Formula & Symmetry & Case & Functional & Remark & Result & experimental value \\
\hline
ordered PbI1.5Br0.5 & #164 & - & HSE06 & - & mass density 6.590 g/cm^3; mean distance to the closest neighbouring atom 3.367 Å; length of lattice vector a 5.644 Å; c-axis length 7.991 Å; ⟨d⟩ from the Pb site to its 11 NNs 3.686 Å & - \\
Ba2PtO2F2 & I4/mmm & -2.4% biaxial strain in the (110) plane & PBEsol & - & atomic volume 16.5 Å3/atom & - \\
tetrataenite (NiFe) & - & - & TPSS & - & net spin moment 1.65 Bohr magnetons per atom & Fe0.5Ni0.5 (alloy, Fm-3m): saturation moment per atom 1.69 μB (experimental value quoted from Swartzendruber et al.) \\
chromium titanium aluminum carbide & #194 & - & PBEsol & - & atomic volume 10.6 Å3/atom & - \\
KClF6 & #166 & (11-20)-plane biaxial strain: -0.8% & BLYP+D3 & doubtful & electron effective mass 1.48 m0 & - \\
ZrIn3Bi3Te8 & #166 & - & PET-OMAD-S (machine-learned potential) & - & elastic stiffness coefficient c44 35.55 GPa; isotropic Poisson ratio (VRH) 0.257; longitudinal sound velocity vl (polycrystalline) 2.972 km s⁻¹; polycrystalline shear wave velocity 1.700 km s⁻¹; ΘD (elastic) 175.2 K & - \\
C2H6N4Se2 & P21/c & at 4.5 GPa & HSE06+D3 & - & theoretical energy gap 1.81 eV & - \\
Ni2PdCoSi4 & #6 & (001)-plane biaxial strain: -1.5% & HSE06 & - & theoretical energy gap 0.00 eV & - \\